TiCo3B2 [P6/mmm, No. 191] by GGA-PBE => maximum local magnetic moment 0.24 Bohr magnetons, magnetic polarization J 0.00 T, magnitude of the spin polarization at the Fermi level 0.0 %, energetic preference for ferromagnetism over the lowest-lying alternative ordering -0.5 meV per magnetic atom
Sr2MoO4 [I4/mmm] by r2SCAN+U => maximum local magnetic moment 0.99 Bohr magnetons, magnetic polarization J 0.00 T, energetic preference for ferromagnetism over the lowest-lying alternative ordering -84 meV per magnetic atom
PbCuF4 [I4/mcm] by r²SCAN => maximum local magnetic moment 0.75 Bohr magnetons, magnetic polarization J 0.00 T, energetic preference for ferromagnetism over the lowest-lying alternative ordering -2 meV per magnetic atom
Cu2CoO4 [Fd-3m, No. 227] by r2SCAN+U => maximum local magnetic moment 2.29 Bohr magnetons, magnetic polarization J 0.16 T, magnitude of the spin polarization at the Fermi level 13 %, energetic preference for ferromagnetism over the lowest-lying alternative ordering -108 meV per magnetic atom
Ba2LaN2 [P63/mmc] by r2SCAN+rVV10 (remark: the magnetic order is undecided) => maximum local magnetic moment 0.01 Bohr magnetons, magnetic polarization J 0.02 T, magnitude of the spin polarization at the Fermi level 11 %, energetic preference for ferromagnetism over the lowest-lying alternative ordering 3 meV per magnetic atom
BiCoO4 [I4_1md, No. 109] by r2SCAN+U => maximum local magnetic moment 3.02 Bohr magnetons, magnetic polarization J 0.00 T
Ti2NiSb6 [I4/m, No. 87] by r²SCAN => maximum local magnetic moment 0.48 Bohr magnetons, magnetic polarization J 0.04 T, magnitude of the spin polarization at the Fermi level 9 %, energetic preference for ferromagnetism over the lowest-lying alternative ordering 3 meV per magnetic atom
Cs2VF6 [Cmcm] by r²SCAN => maximum local magnetic moment 0.76 Bohr magnetons, magnetic polarization J 0.07 T, energetic preference for ferromagnetism over the lowest-lying alternative ordering 0.0 meV per magnetic atom
Na2RuF6 [P-31m] by r²SCAN => maximum local magnetic moment 1.19 Bohr magnetons, magnetic polarization J 0.00 T, energetic preference for ferromagnetism over the lowest-lying alternative ordering -1 meV per magnetic atom
Zr3NiC4 [Immm] by r²SCAN => maximum local magnetic moment 0.35 Bohr magnetons, magnetic polarization J 0.05 T, magnitude of the spin polarization at the Fermi level 31 %, energetic preference for ferromagnetism over the lowest-lying alternative ordering 1 meV per magnetic atom
Zr2MoAl3 [P6_3/mmc, No. 194] by r²SCAN => maximum local magnetic moment 0.20 Bohr magnetons, magnetic polarization J 0.09 T, magnitude of the spin polarization at the Fermi level 6 %, energetic preference for ferromagnetism over the lowest-lying alternative ordering 14 meV per magnetic atom
PbFeO3 [R3, No. 146] by r²SCAN => maximum local magnetic moment 3.78 Bohr magnetons, magnetic polarization J 0.00 T, energetic preference for ferromagnetism over the lowest-lying alternative ordering -255 meV per magnetic atom [measured: PbFeO3 (charge-ordered orthorhombic perovskite superstructure, Cmcm): ordered moment = 3.8 μB (for Fe, 2 K, neutron powder diffraction)]